First-principles data

Ga2NP (R-3m) by LDA => density of states within about 0.2 eV of the Fermi level 0.279 states/eV per atom, mean Fermi velocity 8.806 10⁵ m/s
Bi2OSBr2 (P-4m2) by MACE-MPA-0+D3(BJ) (machine-learned potential) (remark: without LO-TO splitting) => top optical phonon 339 cm-1
NaGaBiI (P6_3mc), lattice parameters set to InGaBiI values by PBE => density of states within about 0.2 eV of the Fermi level 0.891 states/eV per atom
WNbMo2 (Fm-3m) by PBEsol => longitudinal speed of sound in a polycrystal 5.899 km/s, transverse speed of sound in a polycrystal 3.118 km/s, elastic Debye temperature 413.2 K
BaPbZr2O6 (Cm), biaxially strained by -2.25% in the (100) plane by PBEsol => longest distance from Zr to its first shell of neighbours 2.161 Å, strain normal to the (100) plane 1.961 %
TiPtTe4 (P2/m), pressurized to 6 GPa by LDA => density of states within about 0.2 eV of the Fermi level 0.610 states/eV per atom, largest spin moment on one atom 0.000 μB
LaAs2AlO6 (R3), pressurized to 7.5 GPa by SCAN => calculated smallest direct gap 3.708 eV
Hg2TeS (P-4m2), lattice parameters set to Cd2TeS values by PET-OMat-S (machine-learned potential) (remark: without LO-TO splitting) => top optical phonon 202 cm-1
chalcopyrite CdSnAs2 (I-42d) by r2SCAN => shear modulus (Hill average) 25.73 GPa, Young's modulus (Hill average) 66.89 GPa, elastic constant C11 78.15 GPa, elastic constant C12 44.32 GPa, elastic constant C13 44.92 GPa, elastic constant C33 76.27 GPa; vs measured: Young's modulus 75.3 GPa
strontium digallide (SrGa2) (P6/mmm), +0.8% axial strain in the [1-100] direction by r2SCAN => lowest optical phonon at the zone centre (negative if imaginary) 82.13 cm⁻¹
CdPbO2 (P4mm) by vdW-DF-C09 => volume 16.6 Å³/atom
trimanganese tellurate (Mn3TeO6) (R-3), biaxially strained by -2.25% in the (11-20) plane by r2SCAN (remark: not the ground state) => largest spin moment on one atom 4.533 μB, energy relative to the unstrained cell 8.732 meV/atom, mean in-plane stress, positive in tension -5.048 GPa
Co3O4 (Fd-3m) by WC => net moment 0.00 μB/atom
CoGa3 (P4_2/mnm) by PBE => energy of formation -0.26 eV/atom; vs measured: formation enthalpy -118 kJ/mol (give or take 0.023, by high-temperature direct synthesis calorimetry)
Ta2O5 (Cmmm), started as P2/m by PBEsol => energy relative to the Cmmm structure 0.00 meV/atom
HfCrSb2 (P-3m1), biaxially strained by +1% in the (0001) plane by LDA => density of states within about 0.4 eV of the Fermi level 0.582 states/eV per atom, largest spin moment on one atom 2.793 μB, energy relative to the unstrained cell 1.238 meV/atom, mean in-plane stress, positive in tension 0.854 GPa
aluminium arsenide (AlAs) (F-43m), lattice parameters set to AlP values by r2SCAN => mean electronic relative permittivity 7.909, long-wavelength refractive index (mean over directions) 2.812, birefringence (extraordinary less ordinary index) 0.000; vs measured: unstrained AlAs (sphalerite, F-43m): refractive index 3.2 (at 540 nm); unstrained AlAs (zinc-blende, F-43m): electronic permittivity 8.2
HfSi2C3 (P3m1) by PBEsol => volume 12.1 Å³/atom
CdGaS2Cl (P2/m) by PBE => hole mass (harmonic mean over directions) 0.840 m_e
Hf2Au (I4/mmm), biaxially strained by +3% in the (001) plane by PET-OMat-S (machine-learned potential) => lowest optical phonon at the zone centre (negative if imaginary) 78.72 cm⁻¹
silver metagermanate (Ag2GeO3) (Cmc2_1) by LDA (remark: doubtful) => density of states within about 0.4 eV of the Fermi level 0.071 states/eV per atom
CoCu (P-6m2) by PBEsol => Drude plasma energy (in the basal plane) 6.770 eV, Drude plasma energy (along c) 5.653 eV, resistivity times mean free path, ρλ (mean over directions) 6.122 10⁻¹⁶ Ω m², resistivity times mean free path, ρλ (in the basal plane) 5.341 10⁻¹⁶ Ω m², resistivity times mean free path, ρλ (along c) 8.654 10⁻¹⁶ Ω m², Poisson's ratio (Hill average) 0.333
Mo2Se3Te (P3m1) by r2SCAN => calculated smallest direct gap 1.152 eV; vs measured: Mo2Se3Te (alloy, P63/mmc): optical gap 1.42 eV (1 layer, photoluminescence peak)
titanium orthosilicate (TiSiO4) (C2), +3% axial strain in the [001] direction by r2SCAN => longest distance from Si to its first shell of neighbours 1.619 Å, mean transverse strain 1.720 %